ordered In₀.₅Ga₀.₅As (P-42c, tetragonal)
functional: HSE06
calculated Eg: 0.78 eV
experiment: In0.5Ga0.5As (alloy): band gap 0.8 eV (polycrystal, 100 K, direct, n = 5e16 to 2.5e18 cm-3, photoconductivity)

MoWSn₂Ti₂O₁₄ (P-1, triclinic)
functional: HSE06
calculated Eg: 3.05 eV

ZnCdAsI (Pna2₁, orthorhombic)
functional: HSE06
calculated Eg: 1.95 eV

ScBe₃N₃ (P-31m, trigonal)
functional: r2SCAN
calculated Eg: 2.29 eV

ordered Sn₀.₁Ge₀.₉ (I-4, tetragonal)
functional: r2SCAN
calculated Eg: 0.17 eV
experiment: Sn0.1Ge0.9 (alloy, Fd-3m): smallest direct gap 0.53 eV (film, 59 nm, 82 K, photovoltage spectroscopy)

V₆Mg₄Ca₅O₂₄ (I4₁22, tetragonal)
functional: HSE06
calculated Eg: 4.92 eV
experiment: V6Mg4Ca5O24 (Ia-3d): optical gap 2.59 eV (powder, undoped, UV-vis diffuse reflectance)

Pb₂O₃ (R-3, rhombohedral)
functional: HSE06
calculated Eg: 2.65 eV

rock-salt GeSe (Fm-3m, cubic)
functional: PBEsol
remark: without spin-orbit coupling
calculated Eg: 0.00 eV
experiment: GeSe (Pnma): band gap 1.08 eV (indirect)

InScPbTeSe₆ (C2, monoclinic)
functional: r2SCAN+rVV10
calculated Eg: 0.68 eV

Cd3TeS2 (P3m1)
functional: r2SCAN+rVV10
calculated Eg: 0.28 eV

CuHgSBr (P21/m)
functional: HSE06
calculated Eg: 2.11 eV

Ta₂HfO₇ (Cm, monoclinic)
functional: HSE06
calculated Eg: 4.42 eV

Mg5Zn4O9 (C2/m)
functional: HSE06
calculated Eg: 4.00 eV

Sn₂Sr₃O₇ (Cmc2₁, orthorhombic)
functional: r2SCAN
calculated Eg: 3.17 eV

Ga₂RuSb₆ (P-1, triclinic)
functional: HSE06
calculated Eg: 0.56 eV

Li2MgSiTe2Se2 (P1)
functional: HSE06
calculated Eg: 2.99 eV

Zr₂ON₂ (C2/m, monoclinic)
functional: G0W0 with spin-orbit coupling
calculated Eg: 2.90 eV

BiNb5O15 (P-1)
functional: HSE06
calculated Eg: 2.01 eV

alpha-hexacelsian (Al₂BaSi₂O₈)
functional: HSE06
calculated Eg: 6.72 eV

SmBN₂ (R-3c, rhombohedral)
functional: HSE06
remark: 4f levels left out
calculated Eg: 3.35 eV

MgB₂C₂ (Cmce, orthorhombic)
functional: GW (G0W0@r2SCAN)
calculated Eg: 2.02 eV

NbY₃O₇ (I2₁3, cubic)
functional: HSE06
calculated Eg: 4.77 eV

In4As3P (P-43m)
functional: HSE06
calculated Eg: 0.60 eV

TiMg₄K₂F₁₄ (C2/m, monoclinic)
functional: HSE06
calculated Eg: 6.46 eV

Cd3Se2S (Immm)
functional: HSE06 with spin-orbit coupling
calculated Eg: 0.42 eV

MgCa₂Te₃ (Cmc2₁, orthorhombic)
functional: r2SCAN+rVV10
calculated Eg: 2.08 eV

orthorhombic BaCl₂
functional: HSE06
calculated Eg: 6.35 eV

CdAu2O4 (I41/a)
functional: HSE06
calculated Eg: 2.97 eV

TiAlLaSrO₆ (Pmmm, orthorhombic)
functional: HSE06
calculated Eg: 3.98 eV

Ta₂Zr₃N₆ (P-3m1, trigonal)
functional: r2SCAN
calculated Eg: 0.00 eV

Y₃TlF₁₀ (Fm-3m, cubic)
functional: HSE06
calculated Eg: 7.20 eV

SrLa9Al2N8 (P4mm)
functional: r2SCAN
calculated Eg: 0.00 eV